Calculated properties

LDA run on Ca8Rh [No. 225] finished: Voigt–Reuss–Hill shear modulus = 10.83 GPa, VRH-averaged elastic modulus E = 28.32 GPa, elastic stiffness constant C11 = 32.54 GPa, elastic stiffness constant C12 = 20.49 GPa, elastic stiffness constant C44 = 16.03 GPa, Poisson's ratio (Voigt–Reuss–Hill average) = 0.307
HSE06 run on Co6Mn5Fe [C2/m] (remark: doubtful: it relaxed to a cell whose proportions differ from the given one's by over 8%) finished: calculated band gap E_g = 0.0 eV
PET-OMAD-S (machine-learned potential) run on Hg2Cd3Te5 [No. 160], (11-20)-plane biaxial strain: -1% finished: atomic volume = 34 A^3/atom
LDA run on HfSn3S8 [P3m1] finished: calculated band gap E_g = 1.0 eV
SCAN+rVV10 run on LuCl3 [No. 176] finished: calculated smallest valence-to-conduction band gap at the same k-point = 4.302 eV
PBEsol+U+SOC run on BaSr4Y4 [No. 139] finished: DOS near E_F (about ±0.2 eV) = 1.817 states/eV per atom
r²SCAN run on GeSnSTe [No. 123], at a pressure of 4 GPa finished: atomic volume = 25 A^3/atom
GGA-PBEsol run on BaHfTa2O8 [P-3m1] finished: θ_D from elastic constants = 246.1 K
HSE06 run on LiNi2 [No. 74] finished: calculated band gap E_g = 0.0 eV
HSE06 run on FeAu7 [No. 139] finished: DOS near E_F (about ±0.4 eV) = 0.298 states/eV per atom, largest on-site spin moment = 3.735 μ_B
BLYP run on Ga4Al2N5P [No. 8] (remark: doubtful: it includes the strain energy of another functional's geometry) finished: formation energy = -0.7 eV/atom
r²SCAN run on MoIr [Pm-3m] finished: ρ = 15.62 g/cm³, average nearest-neighbor distance ⟨d_NN⟩ = 2.710 Å, length of lattice vector a = 3.129 Å, minimum nearest-neighbour distance for Ir = 2.710 Å
HSE06 run on NpSbSe [P4/nmm] finished: net magnetization = 1.3 Bohr magnetons per atom
PET-OMAD-S (machine-learned potential) run on LiAl2B6 [No. 191] finished: atomic volume = 8 A^3/atom
HSE06 run on NiCu15 [No. 187] finished: atomic volume = 12 A^3/atom
LDA run on WSSe [No. 156], P3m1-type order, 13% pairs of dissimilar atoms finished: calculated band gap E_g = 0.9 eV [experimental value: WSSe (R3m): optical gap = 1.84 eV (film, 1 layer, photoluminescence band centre)]
r²SCAN run on Gd2Mn2O7 [No. 12], uniaxially strained by -3.6% along [100] finished: DOS near E_F (about ±0.4 eV) = 0.220 states/eV per atom, spin polarization P close to the Fermi level = 100 %, largest on-site spin moment = 6.778 μ_B, energy relative to the unstrained structure = 7.231 meV atom⁻¹, applied uniaxial stress (σ > 0 for tension) = -4.060 GPa
r²SCAN run on AgGaSe2 [No. 8] (remark: doubtful: it includes the strain energy of another functional's geometry) finished: energy per atom referenced to the I-42d atomic arrangement = 142.3 meV atom⁻¹
rVV10 run on C28H26Si2 [No. 2] (remark: doubtful: the cell isn't fully relaxed) finished: average electron effective mass = 3.23 m0
OFR2 run on CaPd5AlGa [No. 65] (remark: doubtful: it includes the strain energy of another functional's geometry) finished: energy per atom referenced to the I4mm atomic arrangement = -0.187 meV atom⁻¹
TASK run on RbYbSe2 [P63/mmc] (remark: 4f levels left out) finished: calculated band gap E_g = 3.4 eV
MACE-MPA-0 (machine-learned potential) run on YPd5Se [P4/mmm] finished: lowest optical-branch frequency at the BZ center (negative for an imaginary mode) = 81.91 1/cm
r²SCANh run on B8N2AsP3Sb2 [C2] finished: calculated smallest valence-to-conduction band gap at the same k-point = 2.091 eV, median energy of optical transitions = 6.204 eV
LAK run on KBiZr2O6 [No. 146] finished: calculated smallest valence-to-conduction band gap at the same k-point = 4.021 eV
HSEsol run on RbAlBiH [P3m1] finished: atomic volume = 27 A^3/atom
mBEEF run on Li2MgGeS4 [No. 82] (remark: doubtful: it includes the strain energy of another functional's geometry) finished: formation energy = -1.2 eV/atom
r²SCAN run on MnCo2Fe9 [P4/mmm] (remark: doubtful: it relaxed to a cell whose proportions differ from the given one's by over 8%) finished: atomic volume = 12 A^3/atom
r²SCAN+D3(BJ) run on LaClAt2 [No. 160] finished: atomic volume = 40 A^3/atom
HSEsol run on In3NAsSb [No. 8] finished: calculated band gap E_g = 0.0 eV
GGA-PBEsol run on CrMn2Cu [No. 225] (remark: doubtful: the cell is unstable against strain in DFT) finished: Voigt–Reuss–Hill shear modulus = 51.14 GPa, VRH-averaged elastic modulus E = 139.3 GPa, elastic stiffness constant C11 = 189.9 GPa, elastic stiffness constant C12 = 158.0 GPa, elastic stiffness constant C44 = 105.6 GPa, Poisson's ratio (Voigt–Reuss–Hill average) = 0.362
HSE06 run on Mg3MoN4 [No. 31], (010)-plane biaxial strain: +0.75% finished: calculated smallest valence-to-conduction band gap at the same k-point = 4.421 eV, energy relative to the unstrained structure = 0.833 meV atom⁻¹, average in-plane stress (σ_xx + σ_yy)/2 (tensile > 0) = 1.528 GPa
r²SCAN run on CuAgCdSiSe2Te2 [No. 1] finished: formation energy = -0.3 eV/atom